Computed values

When the orthorhombic ZnSiN₂ (100) surface (10.5 Å thick layer) is calculated with HSE06@PBE, the theoretical Eg^dir is 3.493 eV.
In experiments on ZnIn2Se4 (I-42m), the band gap is 1.82 eV (film, 293 K, optical absorption). When the (101) surface of defect stannite ZnIn2Se4 (I-42m) (10.5 Å film) is calculated with DFT (PBE), the theoretical Eg^dir is 1.042 eV.
We ran MS2 on the ordered Sn₀.₅Ge₀.₅Se₀.₅Te₀.₅ (112̄0) surface (R3m, no. 160) (6.3 Å thick layer) and found that its theoretical Eg^dir is 0.905 eV.
We ran HSE06 hybrid DFT on the InAl₂P₃ (010) surface (Imm2, no. 44) (11.9 Å thick layer) and found that its theoretical Eg^dir is 2.451 eV.
We ran DFT (PBE) on the LiSnSb (100) surface (Cmc2₁, no. 36) (6.4 Å thick layer) and found that its theoretical Eg^dir is 0.518 eV.
When KAg₃Se₂ (C2/m, no. 12) is calculated with SCAN, the theoretical Eg^dir is 0.341 eV.
We ran DFT (PBE) on the In₂SbBi (112̄0) surface (R3m, no. 160) (9.5 Å thick layer) and found that its theoretical Eg^dir is 0.399 eV.
Experiment gives bulk GaAs (zincblende, F-43m) a band gap of 1.42 eV (300 K, spectroscopic ellipsometry). We ran HSE06@PBE on the (110) surface of zinc-blende GaAs (F-43m) (4.1 Å film) and found that its theoretical Eg^dir is 2.459 eV.